First-principles data

According to HSE06, HI2K in R-3m has a theoretical VBM–CBM gap of 4.74 eV.

At the r2SCAN level, CoPdRuW in Pmmm (remark: without LO-TO splitting) shows a maximum zone-center phonon frequency (no LO-TO splitting) of 245 cm^-1.

At the r2SCAN level, CdF6Pd in R-3 (remark: doubtful: two programs disagree under PBEsol) shows an average κL at 300 K of 2.941 W m⁻¹ K⁻¹, a κ_lat ⊥ c at 300 K of 2.547 W m⁻¹ K⁻¹, a c-axis lattice thermal conductivity at 300 K of 3.729 W m⁻¹ K⁻¹ and a mean phonon thermal conductivity κph at 300 K, excluding phonon-isotope scattering of 2.948 W m⁻¹ K⁻¹.

According to r²SCAN+D4, Cu2S2Se2SiZn in Fmm2 (biaxially strained by -2% in the (001) plane) has a theoretical VBM–CBM gap of 1.32 eV.

At the PBEsol level, PdNi2AgCu2 in Cmmm shows a V/N of 14.6 Å3/atom.

According to r2SCAN, chalcopyrite AgSe2Tl (biaxially strained by -0.75% in the (100) plane) has a V/N of 29.1 Å3/atom. Experiment gives unstrained AgSe2Tl (P-31m) a volume of 28.01 Å³/atom (diffraction).

At the PBEsol level, BiLaLi2S2Se2 in P2/m shows an orientationally averaged effective hole mass (harmonic average) of 0.340 m_0, an arithmetic mean of the Voigt and Reuss shear moduli of 22.93 GPa, a modulus of elasticity (Hill average) of 58.31 GPa, a maximum phonon frequency at Γ (simulation cell) of 278.4 cm^-1, an isotropic Poisson ratio (VRH) of 0.271 and a longitudinal wave speed cL in a polycrystal of 3.716 km s⁻¹.

According to r²SCAN-L, Mn3Nb2Ti in P4/mmm (uniaxial ε_[100] = +1%, ε⊥ = 0) has a near-Fermi-level density of states (DOS, window half-width ≈ 0.2 eV) of 0.584 states/eV per atom, a spin polarization around the Fermi energy of -40.52 % and a maximum site-projected spin moment of 0.373 Bohr magnetons.

According to PBEsol, W2Nb2GeSi7 in P4mm has a near-Fermi-level density of states (DOS, window half-width ≈ 0.4 eV) of 0.251 states/eV per atom, an arithmetic mean of the Voigt and Reuss shear moduli of 164.3 GPa, a modulus of elasticity (Hill average) of 387.6 GPa, a C11 of 331.0 GPa, a C12 of 146.2 GPa and a C13 of 102.1 GPa.

According to LDA, IrNiPtTa in I-4m2 (remark: doubtful: it includes the strain energy of another functional's geometry) has a formation enthalpy of -0.56 eV/atom.

According to r²SCAN+D3(BJ), HfPtSe6Sn in R3 (biaxially strained by -2.4% in the (0001) plane) has a lattice parameter along the a axis of 6.319 Å, a unit-cell parameter c of 18.89 Å, a theoretical density of 7.367 g/cc, an average nearest-neighbor distance ⟨dNN⟩ of 2.557 Å, a minimum first-shell distance around Pt of 2.525 Å and a maximum distance from Pt to its first-shell neighbors of 2.527 Å.

According to vdW-DF2, NbW3 in Immm has a formation enthalpy of -0.06 eV/atom.

At the HSEsol level, Ag3In2I5 in C2/m shows a theoretical VBM–CBM gap of 1.94 eV.

At the PBEsol level, Sr2BaBN3 in P4/mmm (remark: without LO-TO splitting) shows a maximum zone-center phonon frequency (no LO-TO splitting) of 1657 cm^-1.

At the PBEsol level, Ga3NiRh2 in P4/mmm shows an in-plane ρλ product of 10.93 10⁻¹⁶ Ω m², an isotropic Poisson ratio (VRH) of 0.376, a longitudinal wave speed cL in a polycrystal of 5.144 km s⁻¹, a transverse acoustic velocity vT in polycrystalline form of 2.295 km s⁻¹ and a ΘD (elastic) of 328.4 K.

According to HSE06, CrMo3Ru2 in R-3m has a minimum optical phonon frequency ω_min at the Γ point (imaginary modes negative) of 65.54 cm^-1.

At the PBEsol level, Rb2Li2TeSe in Imma (-1% uniaxial strain along [001]) shows a V/N of 28.5 Å3/atom.

According to PBEsol, GeSiTa in P4/mmm has a near-Fermi-level density of states (DOS, window half-width ≈ 0.2 eV) of 0.267 states/eV per atom, an isotropically averaged Drude plasma energy of 5.454 eV, a ħω_p,ab of 5.825 eV, an unscreened plasma frequency along c of 4.622 eV, a direction-averaged resistivity scaling figure of merit (ρ0λ) of 13.60 10⁻¹⁶ Ω m² and an in-plane ρλ product of 12.30 10⁻¹⁶ Ω m².

At the PBEsol level, K4IClBr2 in I-4 shows a V/N of 49.4 Å3/atom.

According to HSE06, CdTiN2 in R-3m has a theoretical Eg^dir of 2.228 eV and an orientationally averaged effective hole mass (harmonic average) of 0.345 m_0.

At the MS-PBEl level, Sr2AgAu3Al6 in P-6m2 shows a formation enthalpy of -0.54 eV/atom.

At the r²SCAN+D4 level, Al5AsN2P2 in I-4m2 shows a minimum optical phonon frequency ω_min at the Γ point (imaginary modes negative) of 86.33 cm^-1, a mean high-frequency relative permittivity of 7.112, a mean long-wavelength refractive index of 2.667 and an optical birefringence (extraordinary minus ordinary) of 0.096.

At the HSE06 level, AgInSe2 in R-3m (uniaxially strained by +0.75% along [1-100]) shows an energy relative to the unstrained structure of -2.921 meV/atom and a σ_uniaxial (tensile > 0) of -0.461 GPa.

At the r2SCAN level, PdSb2 in Pnnm (uniaxially strained by -2.4% along [010]) shows a minimum optical phonon frequency ω_min at the Γ point (imaginary modes negative) of 74.45 cm^-1.